Calculations on AgAlTe2 in I-42d with optPBE-vdW yield a volume per atom of 31.8 Å³/atom. When it is measured, the volume is 29.31 Å³/atom (diffraction).